DFT results

Task: estimate the HSE06 hybrid DFT result for the (100) surface of BaCrO4 (Pnma) (9.0 Å film).
Answer: electron affinity 2.59 eV

Q: What does DFT (PBEsol) give for a film with its surfaces parallel to the (10-11) planes of Fe<sub>3</sub>AlGe (about 8 Å thick (on the ordered crystal's own axes), with Zn for the outermost Al)?
A: The calculated band gap is 0.00 eV.

Q: What does HSE06 hybrid DFT give for substitutional zinc on the aluminum site in AlBP<sub>2</sub> (Pmn2<sub>1</sub>, orthorhombic) (1 in 8)?
A: The calculated widest gap near the Fermi level is 0.674 eV and the calculated gap between filled and empty levels is 0.000 eV.

Measurements on Ag2S (P21/c) find a band gap of 1.0 eV (300 K).
Q: What does HSE06 hybrid DFT give for silver(I) sulfide (Cmcm, orthorhombic) (remark: doubtful: it relaxed to a cell whose proportions differ from the given one's by over 8%)?
A: The calculated widest gap near the Fermi level is 1.923 eV and the calculated gap between filled and empty levels is 1.923 eV.

Q: What does r2SCAN meta-GGA give for the (1 0 0) TlSe-type In<sub>0.5</sub>Ga<sub>0.5</sub>Se surface (4.0 Å film)?
A: The mean distance to the nearest neighbour is 2.574 Å, the distance between the film's outermost nuclei is 2.577 Å and the shortest distance between two atoms is 2.420 Å.

Task: estimate the r2SCAN meta-GGA result for the (0 0 1) KTlCl<sub>4</sub> surface (I4<sub>1</sub>/a, tetragonal) (3.8 Å film).
Answer: ionization energy 8.17 eV

Task: estimate the HSE06 hybrid DFT result for lanthanum pyrosilicate (C2/m, monoclinic).
Answer: calculated band gap 6.27 eV

Q: What does r2SCAN meta-GGA give for the (100) surface of RbKS (Pnma) (12.2 Å film)?
A: The electron affinity is 0.56 eV.

Q: What does DFT (PBEsol) give for the (11-20) surface of CdGaSbSe (R3m) (6.5 Å film)?
A: The electron affinity is 4.29 eV.

Q: What does DFT (PBEsol) give for a neutral barium-site vacancy in BaPd<sub>4</sub>B (Pnma, orthorhombic) (24-atom cell, from the pure elements)?
A: The defect formation energy is 3.75 eV.

Task: estimate the DFT (PBEsol) result for the (100) surface of Co8Pt3 (C2/m) (7.8 Å film).
Answer: density of states within about 0.2 eV of the Fermi level 1.181 states/eV per atom, spin polarisation near the Fermi level -68.94 % and largest spin moment on one atom 2.026 μB

Task: estimate the DFT-LDA result for a two-dimensional structure of ordered Sn<sub>0.5</sub>Ge<sub>0.5</sub>Se<sub>2</sub> (C2/c, monoclinic) (1 layer).
Answer: calculated band gap 0.30 eV

Q: What does r2SCAN+rVV10 give for Fe substituting for Sn in Ag2ZnSnS4 (I-42m) (1 in 4)?
A: The net spin moment of the cell is 4.002 μB and the largest spin moment on one atom is 3.566 μB.

Task: estimate the AM05 result for the (10-10) CaY<sub>2</sub>Cu<sub>6</sub> surface (P6/mmm, hexagonal) (18.8 Å film).
Answer: work function 3.19 eV

As measured, RbNbO3 (P-1) has a volume of 17.24 Å³/atom (diffraction).
Task: estimate the SevenNet-0+D3(BJ) (machine-learned potential) result for rubidium niobate (R3m, rhombohedral).
Answer: volume 13.9 Å³/atom

Q: What does LAK give for neutral interstitial astatine in SrRhO<sub>6</sub>At (P312, trigonal) (27-atom cell, from the pure elements) (remark: doubtful: it includes the strain energy of another functional's geometry)?
A: The defect formation energy is 4.69 eV.

Q: What does rVV10 give for a two-dimensional structure of Sn<sub>2</sub>PtS<sub>5</sub>Se (Cm, monoclinic) (1 layer) (remark: doubtful)?
A: The ionization energy is 6.33 eV.

Task: estimate the DFT (PBEsol) result for substitutional tin on the ruthenium site in FeSi-type RuGe (1 in 16) (remark: doubtful).
Answer: net spin moment of the cell 0.498 μB and largest spin moment on one atom 0.060 μB

Q: What does r2SCAN meta-GGA give for the (11-20) HfNb<sub>2</sub>WN<sub>4</sub> surface (P-6m2, hexagonal) (5.9 Å film)?
A: The work function is 3.95 eV.

Q: What does HSE06+D3(BJ) give for ordered W<sub>0.8</sub>Mo<sub>0.2</sub>S<sub>1.4</sub>Se<sub>0.6</sub> (Cm, monoclinic)?
A: The calculated band gap is 1.54 eV.

Q: What does DFT (PBEsol) give for the (10-10) cadmium carbodiimide surface (R-3m, rhombohedral) (6.1 Å film)?
A: The ionization energy is 5.29 eV.

Q: What does r2SCAN meta-GGA give for MnPtCu2 (I4/mmm)?
A: The lattice constant a is 3.738 Å and the lattice constant c is 7.578 Å.

Task: estimate the r2SCAN+SOC result for substitutional cadmium on the magnesium site in CaMgScIn (F-43m, cubic) (1 in 8) (remark: doubtful: it includes the strain energy of another functional's geometry).
Answer: substitution energy -0.55 eV

Q: What does r2SCAN+rVV10 give for a sheet of PbCdSn2S4 (Pm) (1 layer)?
A: The mean distance to the nearest neighbour is 2.671 Å and the height between the outermost atoms is 8.257 Å.

Q: What does DFT (PBEsol) give for In substituting for Ge (8-fold site) in Sr5Ge3 (I4/mcm) (1 in 12) (remark: doubtful: it relaxed to a cell whose proportions differ from the given one's by over 8%)?
A: The substitution energy is 0.56 eV.

Q: What does DFT (PBEsol) give for the (1 0 0) B<sub>5</sub>N<sub>4</sub>P surface (I-4, tetragonal) (12.1 Å film)?
A: The surface energy is 3.79 J/m2.

Q: What does r2SCAN+rVV10 give for substitutional aluminum on the cobalt site (site 1 of 2) in Co<sub>3</sub>NiSi<sub>8</sub> (P4/mmm, tetragonal) (1 in 12)?
A: The density of states within about 0.4 eV of the Fermi level is 0.202 states/eV per atom.

Task: estimate the HSE12s result for YHfSb (P4/nmm).
Answer: density of states within about 0.2 eV of the Fermi level 0.684 states/eV per atom

Q: What does BEEF-vdW give for neutral interstitial aluminum in ordered BaMg<sub>0.5</sub>Zn<sub>1.5</sub>Al<sub>2</sub> (P-4m2, tetragonal) (30-atom cell, from the pure elements) (remark: doubtful: it includes the strain energy of another functional's geometry)?
A: The defect formation energy is 0.58 eV.

Task: estimate the r2SCAN+rVV10 result for the (110) surface of Hf5MoFe4 (P4/mmm) (6.6 Å film).
Answer: calculated band gap 0.00 eV

Q: What does SOGGA give for ordered Ta<sub>0.5</sub>Nb<sub>0.5</sub>Pd<sub>6</sub>Zn (I4/mmm, tetragonal)?
A: The energy of formation is -0.48 eV/atom.

Q: What does DFT (PBEsol) give for the (1 1 0) Mg<sub>3</sub>Y<sub>2</sub> surface (P4/mmm, tetragonal) (5.3 Å film)?
A: The surface energy is 0.94 J/m2.